compound  symmetry  system  experiment  functional  result
cubic C (carbon)  Fd3̄m  at 4 GPa  C (diamond, Fd-3m) at ambient pressure: smallest direct gap = 7.3 eV (Γ25'v to Γ15c)  GW (G0W0 from PBE)  calculated direct band gap 7.404 eV
trigonal AlBNP  P3m1  uniaxially strained by +1% along [112̄0]  -  HSE06@PBE  calculated bandgap energy 2.06 eV
B2 AlSc  Pm3̄m  -  -  AM05  near-Fermi-level density of states (DOS, window half-width ≈ 0.2 eV) 0.402 states/eV per atom; ⟨v_F⟩ 4.590 10⁵ m/s
face-centered cubic metallic silver  -  at 4.5 GPa  Ag (Fm-3m) at ambient pressure: band gap = 0 eV (a metal, no gap)  r²SCAN  calculated bandgap energy 0.00 eV